Computed values

Mo3S4SeTe (Cm) by DFT (LDA) → calculated largest eigenvalue gap in the neighborhood of the Fermi level 0.780 eV, calculated ε(lowest unoccupied) − ε(highest occupied) 0.780 eV
NiFe (P4/nmm) by EAM (force field) (remark: doubtful: it relaxed to a cell whose proportions differ from the given one's by over 8%) → mean atomic volume 10.7 Å³/atom [experiment: NiFe (P4/mmm): volume 11.49 Å³/atom (diffraction)]
(100) Pb3Cd2Te5 surface (C2/m), 12.8 Å thick layer by DFT-PBEsol → mean distance to the closest neighbouring atom 2.909 Å, separation of the film's two opposite outermost atomic planes 11.94 Å, shortest interatomic distance 2.731 Å
(10-10) InAlO3 surface (P6_3/mmc), 11.3 Å thick layer by PBE0@PBE → electron affinity χ 3.53 eV
Hf3S4Se2 (C2/m), sheet, 1 layer by rev-vdW-DF2 (remark: doubtful: it includes the strain energy of another functional's geometry) → ΔH_f -1.59 eV per atom
Sn2AsP (P4/mmm) by DFT-PBE (remark: doubtful: it includes the strain energy of another functional's geometry) → mixing energy relative to SnP and SnAs in the Fm-3m structure 14.39 meV/atom
Ga2Sc2PN3 (I4/mmm) by DFT-PBE (remark: doubtful) → electronic density of states near the Fermi level (within about 0.4 eV) 0.184 states/eV per atom
GeSiO4 (C222_1) by DFT-PBEsol → lattice constant a 7.072 Å, unit cell dimension b 7.077 Å, lattice constant c 7.011 Å
(010) TaNbAsP surface (Imm2), 6.8 Å thick layer by DFT-PBEsol (remark: doubtful: it includes the strain energy of another functional's geometry) → surface energy γ 2.67 J m⁻²
(0001) TaGeSi surface (P3_212), 6.6 Å thick layer by DFT-PBE → work function 4.23 eV
Pb2Sn4S3Se3 (Pm), neutral antisite selenium on the lead sublattice (Se_Pb) (next to 5 S and 1 Se), 24-atom simulation cell, with respect to the elemental phases by AM05 (remark: doubtful: it includes the strain energy of another functional's geometry) → ΔE_f 2.04 eV
ZnGa2S4 (R-3m), sheet, 2 layers by PBE+D3(BJ) → electron affinity χ 4.14 eV
alpha-MoB2 (P6/mmm) by DFT-PBE → calculated bandgap energy 0.00 eV [experiment: band gap 0 eV (hexagonal, metallic, no gap)]
ZrHfO4 (I-4m2), (100) surface, 8.1 Å film by DFT-PBEsol → calculated bandgap energy 3.85 eV
Si3C2Ge (Imm2), nitrogen substitutional on carbon (N_C), with 25% nitrogen by PBE+D3(BJ) → electronic density of states near the Fermi level (within about 0.4 eV) 0.154 states/eV per atom
(100) MoAs2 surface (C2/m), 4.0 Å thick layer by MACE-MPA-0 (machine-learned potential) → surface energy γ 1.19 J m⁻²
Pb3C2Ge (P3m1) by DFT-PBE → lattice constant a 3.973 Å, lattice constant c 10.28 Å, ρ_calc 8.488 g/cm3, mean distance to the closest neighbouring atom 2.392 Å, shortest interatomic distance 2.290 Å
SnGeSi (P-3m1), gallium substitutional on silicon (Ga_Si), substituted fraction x = 1/8 by PW91 (remark: doubtful: it includes the strain energy of another functional's geometry) → ΔE_sub -0.20 eV
(110) HfZrNbN3 surface (I4mm), 4.5 Å thick layer by DFT-PBE → calculated bandgap energy 0.00 eV
hcp Cd (P63/mmc), (0001) surface, 10.6 Å film by SevenNet-0 (machine-learned potential) → surface energy γ 0.31 J m⁻² [experiment: Cd (phase not stated): mean surface energy 0.67 J/m² (573 K)]
SnTiO4 (I4_1md) by DFT-HSE06 → calculated bandgap energy 3.27 eV
(101) SrCo2As2 surface (I4/mmm), 3.8 Å thick layer by DFT-PBE → ionization energy 4.37 eV
NaFeF3 (Cmcm), neutral interstitial lithium atom (Li_i), 30-atom simulation cell by DFT-PBE → calculated largest eigenvalue gap in the neighborhood of the Fermi level 1.026 eV, calculated ε(lowest unoccupied) − ε(highest occupied) 0.000 eV
WSiC2 (R3m), aluminum substitutional on silicon (Al_Si), substituted fraction x = 1/7 by DFT-PBE (remark: doubtful: it includes the strain energy of another functional's geometry) → ΔE_sub -0.03 eV
Ba3CaZn2N4 (Amm2) by MACE-MPA-0 (machine-learned potential) → mean atomic volume 21.6 Å³/atom
K12C2TeSe (P2/m) by MACE-MPA-0 (machine-learned potential) → compression modulus 10 GPa
monoclinic ZrO2 (P21/c), (010) surface, 5.2 Å film by HSE06@PBE → calculated minimum direct band gap 3.692 eV [experiment: bulk ZrO2 (monoclinic, P21/c): smallest direct gap 5.3 eV (electron energy loss spectroscopy)]
GaAlPSb (R3m), neutral P vacancy, 28-atom cell, from the pure elements by DFT-r2SCAN (remark: doubtful: it includes the strain energy of another functional's geometry) → ΔE_f 3.45 eV
Nb2AsP (Imm2), Ge substituting for As, 20% Ge by DFT-PBEsol → lattice constant a 3.348 Å, unit cell dimension b 3.419 Å, lattice constant c 11.43 Å, ⟨d_NN⟩ (dopant site, 6-fold coordination) 2.606 Å, relative variation of the volume per atom 0.110 %
SnSiO4 (P2_1) by DFT-PBE → shortest interatomic distance 1.619 Å
(001) GaHg surface (P2_13), 11.4 Å thick layer by DFT-PBEsol → work function 4.24 eV
ferroelectric LiNbO3 (R3c), Cl substituting for O, 1 in 24 by DFT-r2SCAN → total magnetic moment per cell 1 μ_B, largest atomic spin magnetic moment 0.201 μ_B